NaCl-type YAs by PW91 → density of states within about 0.2 eV of the Fermi energy 0.106 states/eV per atom
tetragonal NbAg (P4/mmm, no. 123), +3% biaxial strain in the (001) plane, other dimensions held by DFT (PBEsol) → density of states within about 0.2 eV of the Fermi energy 1.041 states/eV per atom, avg. Fermi velocity v$_F$ 5.015 10⁵ m/s, total energy per atom referenced to zero strain 30.77 meV atom⁻¹, mean in-plane normal stress in the tension-positive convention 9.217 GPa
orthorhombic AuCuSn$_2$ (Pmma, no. 51), +3% shear strain between [100] and [001] by DFT (PBE) → density of states within about 0.2 eV of the Fermi energy 0.351 states/eV per atom
cubic MnPtNi$_6$ (Fm$\bar{3}$m, no. 225), +1.5% uniaxial strain along [001], other dimensions held by DFT (PBEsol) → density of states within about 0.2 eV of the Fermi energy 1.228 states/eV per atom, largest atomic spin magnetic moment 3.460 Bohr magnetons, total energy per atom referenced to zero strain 2.271 meV atom⁻¹, uniaxial tensile stress (negative in compression) 4.366 GPa
monoclinic IrCu$_5$ (C2/m, no. 12), on the lattice of NiCu5 by DFT (PBE) → density of states within about 0.2 eV of the Fermi energy 0.530 states/eV per atom
orthorhombic Co$_2$TiAg (Pmm2, no. 25), on the lattice of Co2NiAg by DFT (PBEsol) → density of states within about 0.2 eV of the Fermi energy 1.094 states/eV per atom, avg. Fermi velocity v$_F$ 2.401 10⁵ m/s, DOS spin polarization near E$_F$ -9.75 %, largest atomic spin magnetic moment 0.937 Bohr magnetons, intraband plasma frequency ω$_p$ (isotropic average) 4.149 eV, ρ$_{0λ}$ averaged over transport directions 8.519 10⁻¹⁶ Ω m²
SnSiGe2 (P-4m2) by DFT (PBE) → density of states within about 0.2 eV of the Fermi energy 0.027 states/eV per atom
Au2TiMoO6 (P4/mmm) by r2SCAN meta-GGA (remark: doubtful) → density of states within about 0.2 eV of the Fermi energy 0.196 states/eV per atom
cubic Ti$_3$Ru$_5$ (Im$\bar{3}$m, no. 229), on the lattice of Ti3Fe5 by DFT (PBE) → density of states within about 0.2 eV of the Fermi energy 0.883 states/eV per atom, DOS spin polarization near E$_F$ -8.80 %, largest atomic spin magnetic moment 0.538 Bohr magnetons
trigonal ZnSiSb$_2$ (P3m1, no. 156), +3.6% uniaxial strain along [0001], other dimensions held by DFT (PBE) → density of states within about 0.2 eV of the Fermi energy 0.319 states/eV per atom, total energy per atom referenced to zero strain 9.813 meV atom⁻¹, uniaxial tensile stress (negative in compression) 2.949 GPa
orthorhombic TaNbN$_2$ (Pmm2, no. 25), +3% biaxial strain in the (001) plane by DFT-LDA → density of states within about 0.2 eV of the Fermi energy 0.055 states/eV per atom
cubic RuNi$_2$Ge (Fm$\bar{3}$m, no. 225) by WC → density of states within about 0.2 eV of the Fermi energy 1.344 states/eV per atom, avg. Fermi velocity v$_F$ 1.684 10⁵ m/s
FeSe, two-dimensional (2D) nanosheet by r2SCAN meta-GGA (remark: doubtful) → density of states within about 0.2 eV of the Fermi energy 0.642 states/eV per atom
tetragonal BaFeHfO$_4$ (I4mm, no. 107) by DFT (PBEsol) → density of states within about 0.2 eV of the Fermi energy 0.293 states/eV per atom, DOS spin polarization near E$_F$ -66.23 %, largest atomic spin magnetic moment 2.226 Bohr magnetons
TiNiCu (I4mm), +1% uniaxial strain along [110] by vdW-DF2 → density of states within about 0.2 eV of the Fermi energy 0.535 states/eV per atom, avg. Fermi velocity v$_F$ 3.307 10⁵ m/s, total energy per atom referenced to zero strain 0.899 meV atom⁻¹, uniaxial tensile stress (negative in compression) 2.179 GPa
double perovskite Ba$_2$FeWO$_6$ (Fm$\bar{3}$m, no. 225) by DFT (PBE) → density of states within about 0.2 eV of the Fermi energy 0.222 states/eV per atom, DOS spin polarization near E$_F$ -100 %, largest atomic spin magnetic moment 3.826 Bohr magnetons; vs measured: Ba2FeWO6 (I4/m): ordered moment = 3.49 μB (for Fe, 10 K, neutron powder diffraction)
hexagonal CaIn$_2$ (P6$_3$/mmc, no. 194), +0.5% biaxial strain in the (10-10) plane by DFT (PBEsol) → density of states within about 0.2 eV of the Fermi energy 0.170 states/eV per atom, total energy per atom referenced to zero strain 0.315 meV atom⁻¹, mean in-plane normal stress in the tension-positive convention 0.419 GPa
rhombohedral Sc$_2$FeAl$_3$ (R$\bar{3}$m, no. 166), on the lattice of Lu2FeAl3 by DFT (PBE) → density of states within about 0.2 eV of the Fermi energy 0.949 states/eV per atom, DOS spin polarization near E$_F$ -23.03 %, largest atomic spin magnetic moment 2.120 Bohr magnetons
trigonal Pb$_3$CGe$_2$ (P3m1, no. 156) by PW91 → density of states within about 0.2 eV of the Fermi energy 0.280 states/eV per atom
tetragonal Al$_2$NP (P$\bar{4}$m2, no. 115) by PBE+D3(BJ) → density of states within about 0.2 eV of the Fermi energy 0.084 states/eV per atom
tetragonal Li$_5$TiNAs$_2$ (P4/mmm, no. 123) by DFT (PBEsol) (remark: doubtful: the k-mesh, or the interpolation on it, may be too coarse) → density of states within about 0.2 eV of the Fermi energy 0.137 states/eV per atom
rhombohedral Ag$_2$Cl$_3$ (R$\bar{3}$c, no. 167) by DFT (PBEsol) → density of states within about 0.2 eV of the Fermi energy 1.027 states/eV per atom
hexagonal VNbSe$_4$ (P$\bar{6}$m2, no. 187), -1.6% biaxial strain in the (0001) plane by vdW-DF-cx → density of states within about 0.2 eV of the Fermi energy 0.639 states/eV per atom, DOS spin polarization near E$_F$ -12.23 %, largest atomic spin magnetic moment 0.811 Bohr magnetons
Ta5Ni (Cmmm), at 7.5 GPa by DFT (PBEsol) → density of states within about 0.2 eV of the Fermi energy 0.878 states/eV per atom
CoNiCu (P3m1), -3% uniaxial strain along [1-100], other dimensions held by DFT (PBE) → density of states within about 0.2 eV of the Fermi energy 1.077 states/eV per atom, avg. Fermi velocity v$_F$ 2.998 10⁵ m/s, DOS spin polarization near E$_F$ -68.15 %, largest atomic spin magnetic moment 1.616 Bohr magnetons, total energy per atom referenced to zero strain 10.47 meV atom⁻¹, uniaxial tensile stress (negative in compression) -10.49 GPa
orthorhombic TaTi$_3$Si$_4$ (Pmmm, no. 47) by DFT (PBEsol) → density of states within about 0.2 eV of the Fermi energy 0.550 states/eV per atom
cubic SrRuO3 (Pm-3m) by SCAN (remark: not the ground state) → density of states within about 0.2 eV of the Fermi energy 0.232 states/eV per atom, DOS spin polarization near E$_F$ -77.83 %, largest atomic spin magnetic moment 1.426 Bohr magnetons; vs measured: SrRuO3 (Pnma): ordered moment = 1.4 μB (for Ru, neutron powder diffraction)
tetragonal ZrTi$_3$NbN$_5$ (I4mm, no. 107) by PW91 → density of states within about 0.2 eV of the Fermi energy 0.407 states/eV per atom
rhombohedral Hf$_4$ZrCN$_4$ (R3m, no. 160) by DFT-LDA → density of states within about 0.2 eV of the Fermi energy 0.313 states/eV per atom
HfSi (Cmmm) by DFT (PBEsol) → density of states within about 0.2 eV of the Fermi energy 0.439 states/eV per atom
ScNbPS2 (R3m) by optB88-vdW → density of states within about 0.2 eV of the Fermi energy 0.489 states/eV per atom
cubic PtFe (Pm$\bar{3}$m, no. 221) by PBE+SOC (remark: not the ground state) → density of states within about 0.2 eV of the Fermi energy 1.386 states/eV per atom, avg. Fermi velocity v$_F$ 2.583 10⁵ m/s, largest atomic spin magnetic moment 3.009 Bohr magnetons; vs measured: PtFe (CuAuI type, P4/mmm): ordered moment = 2.8 μB (for Fe, 300 K, ordered, moment parallel to c, neutron diffraction)